Computed values

Hf$_2$CN (R$\bar{3}$m), substitutional W on the Hf site (W$_{Hf}$), 1 of 14 replaced; PET-OMAD-S (machine-learned potential); substitution energy 2.97 eV
lautite (CuAsS) (Pnma), (010) surface, 3.8 Å film; SevenNet-0 (machine-learned potential); surface energy γ 0.26 J m-2
ordered Al$_{0.25}$Ga$_{0.75}$Sb (P$\bar{4}$3m); DFT-LDA; average volume per atom 27.9 Å3/atom
Cd3ZnSe4 (P3m1), neutral Cd-on-Zn antisite, 32-atom cell; DFT (PBE); mean radial shift ⟨Δr⟩ of the defect's first neighbours (negative if inward) 0.134 Å; largest host-atom relaxation distance 0.149 Å
tetragonal InTlTe$_2$; DFT (PBEsol); elastic stiffness coefficient c$_{44}$ 17.01 GPa; Poisson's ratio ν$_H$ in the Hill approximation 0.257; polycrystalline longitudinal sound velocity 2.518 km/s; polycrystalline shear wave velocity 1.440 km/s; Debye temperature from elastic constants 151.3 K [experiment: Debye temperature 148 K (TlSe type)]
MgCd2Zn3O6 (R3); DFT (PBE); calculated largest E$_g$ near the Fermi energy 0.670 eV; calculated occupied-unoccupied gap 0.670 eV
Ta$_2$O$_5$ (Cmmm), biaxially strained by +1.5% in the (001) plane; RPBE; calculated largest E$_g$ near the Fermi energy 2.059 eV; calculated occupied-unoccupied gap 2.059 eV [experiment: unstrained Ta2O5 (Amm2): band gap 4.0 eV (powder, diffuse reflectance)]
LiPSe2 (Cc), As substituting for Se (2-fold site), under +2.4% of biaxial strain in the (100) plane (on the ordered crystal's own axes), 1 in 16; DFT (PBE); lattice parameter a 12.29 Å; b 5.703 Å; c 5.667 Å; mean dopant–neighbour distance over the 2 closest atoms 2.349 Å; per-atom volume change ΔV/V$_0$ 0.259 %
Zn$_2$Hg$_2$CdTe$_5$ (Cm); PET-OMat-S (machine-learned potential); lowest Γ-point phonon frequency excluding acoustic modes (imaginary reported as negative) 21.01 1/cm
BiSbSeTe2 (R3m); r²SCAN+D3(BJ); formation enthalpy -0.27 eV atom⁻¹
AlN (P$\bar{6}$m2); rVV10; average volume per atom 12.9 Å3/atom [experiment: AlN (P63mc): volume 10.43 Å³/atom (diffraction)]
WC-type NbN, (11$\bar{2}$0) slab, d$_{slab}$ = 7.4 Å; PET-OMat-S (machine-learned potential); surface energy γ 2.75 J m-2
IrLaP (I4$_1$md), (110) slab, d$_{slab}$ = 4.4 Å; optB88-vdW; electronic DOS in a window of about ±0.2 eV centered on the Fermi energy 0.580 states/eV per atom
ordered ZnS$_{0.25}$Se$_{0.75}$ (R3m); SevenNet-l3i5+D3(BJ) (machine-learned potential); average volume per atom 21.9 Å3/atom
NiO (Fm$\bar{3}$m), (001) slab, d$_{slab}$ = 12.6 Å; DFT (PBE) (remark: not the ground state); surface energy γ 0.62 J m-2
Ag5NiSn2 (Pmm2), Ge substituting for Sn (site 2 of 2), 25% Ge; PW91; electronic DOS in a window of about ±0.4 eV centered on the Fermi energy 0.359 states/eV per atom
Mg4SiGe (P4/mmm); PET-MAD-S 1.6 (machine-learned potential); compression modulus 58 GPa
TiHf$_2$C$_3$ (Immm), (001) slab, d$_{slab}$ = 14.3 Å; DFT (PBEsol); workfunction 3.54 eV
RhO2 (P42/mnm), (100) surface, 11.2 Å film; DFT-LDA (remark: doubtful: it includes the strain energy of another functional's geometry); surface energy γ 2.19 J m-2
B20 CoGe, neutral vacant Ge site (Va$_{Ge}$), 32-atom simulation cell; DFT (PBE); mean radial shift ⟨Δr⟩ of the defect's first neighbours (negative if inward) -0.038 Å; largest host-atom relaxation distance 0.151 Å
Tl2ZnCl4 (P21); AM05; average volume per atom 28.6 Å3/atom
zabuyelite (Li$_2$CO$_3$) (C2/c), (001) slab, d$_{slab}$ = 11.5 Å; DFT (PBEsol); calculated minimum direct band gap 5.149 eV [experiment: bulk Li2CO3 (C2/c): optical gap 7.5 eV (roughly, between 7.1 and 7.6 eV by the onset's assumed shape, at 295 K, by reflection electron energy loss spectroscopy)]
monoclinic Ag$_2$CO$_3$, (001) slab, d$_{slab}$ = 9.8 Å; r²SCAN+D3(BJ); surface energy γ 0.64 J m-2
ST12 Ge; HSE06@PBE; calculated largest E$_g$ near the Fermi energy 0.824 eV; calculated occupied-unoccupied gap 0.824 eV
Cd$_2$I$_2$BrCl, nanosheet; PBE0@PBE; VBM depth below vacuum 7.42 eV
PtSeTe (P3m1), (11-20) surface, 9.8 Å film; DFT (PBE); workfunction 4.68 eV
Ni$_5$Pd (C2/m), (100) slab, d$_{slab}$ = 15.1 Å; MEAM (force field); surface energy γ 1.90 J m-2
GaFe (Pm$\bar{3}$m); DFT (PBEsol); average volume per atom 11.8 Å3/atom [experiment: GaFe (R-3m): volume 13.33 Å³/atom (diffraction)]
VNb$_2$Si$_6$ (C222), neutral vacant Nb site (Va$_{Nb}$), supercell size: 36 atoms, reference: pure elements; DFT (PBEsol); ΔE$_f$ 3.83 eV
Ga$_4$Ta$_2$ScYAs$_4$ (C222); DFT (PBEsol); lattice parameter a 8.836 Å; b 9.066 Å; c 5.158 Å
Ta$_3$Ge$_5$Si (C2), (001) slab, d$_{slab}$ = 6.7 Å; DFT (PBEsol); workfunction 4.36 eV
MoNbSSe$_3$ (P3m1), substitutional Ta on the Nb site (Ta$_{Nb}$) (next to 3 S and 3 Se), 16.7% Ta substitution; r²SCAN+D3(BJ); electronic DOS in a window of about ±0.4 eV centered on the Fermi energy 0.354 states/eV per atom